DFT results

1. Cd3HgS2Se2 (P3m1): HSE06 computed minimum direct band gap 0.977 eV
2. K3Cu3P2 (R-3m): revTPSS computed minimum direct band gap 1.321 eV
3. Ba2ZnH6 (P-3m1): DD-PBE0 computed minimum direct band gap 2.956 eV
4. MgGeS2 (P63mc): r2SCAN+rVV10 computed minimum direct band gap 2.348 eV
5. TlInS2-II: r2SCAN computed minimum direct band gap 1.618 eV [expt.: TlInS2 (layered, C2/c): smallest direct gap 2.58 eV (10 K, absorption and reflection spectroscopy)]
6. Cs2CaGeCl6 (Fm-3m): optB88-vdW computed minimum direct band gap 3.820 eV
7. Hg2InAlI4 (P1), +2.25% biaxial strain in the (001) plane, other dimensions held: TASK computed minimum direct band gap 2.924 eV
8. Pb3Sn2SeTe4 (I4mm), +1.2% uniaxial strain along [100]: HSE06 computed minimum direct band gap 0.562 eV, strain energy 0.790 meV atom⁻¹, σ (uniaxial, tension positive) 0.637 GPa
9. Ga7P5Sb2 (R3m): HSE06 computed minimum direct band gap 0.520 eV
10. RbK2P (Fm-3m): LDA computed minimum direct band gap 1.256 eV
11. Na4Be4AsP3 (I4mm), at 6 GPa: evGW@r2SCAN computed minimum direct band gap 2.738 eV
12. Sr3Mg2Cu2As4 (P-3m1): HSE06 computed minimum direct band gap 1.282 eV, hole effective mass mh* harmonically averaged over directions 0.177 m_0
13. Ca2AsI (R-3m): HSEsol computed minimum direct band gap 2.486 eV
14. xenotime YPO4 (I41/amd): HSE06 computed minimum direct band gap 8.034 eV [expt.: optical gap 8.55 eV (powder, 7 K, exciton peak in VUV luminescence excitation spectrum)]
15. LiHSe (Ama2): LDA computed minimum direct band gap 2.366 eV
16. Sr2SbH (P4/nmm): HSE06 computed minimum direct band gap 1.749 eV
17. MgCd4Se2Te3 (R3m): MS2 computed minimum direct band gap 0.672 eV
18. PbSi3CGe3 (Pmm2), +1.2% biaxial strain in the (100) plane: HSE06 (remark: doubtful) computed minimum direct band gap 0.508 eV
19. Mg3TaN3 (Cmcm): HSE12 computed minimum direct band gap 0.172 eV
20. Li2HgBr4 (I-42m), at 0.5 GPa: PBEsol+D3(BJ) computed minimum direct band gap 2.194 eV
21. MgZn2Se2Te (P3m1): HSE06 computed minimum direct band gap 1.457 eV
22. Mg2Cd3STe4 (R3m): DSH computed minimum direct band gap 2.190 eV
23. SiS2 (P3221): N12-SX computed minimum direct band gap 3.800 eV
24. LuZrTaO6 (P42nm): HSE06 computed minimum direct band gap 5.051 eV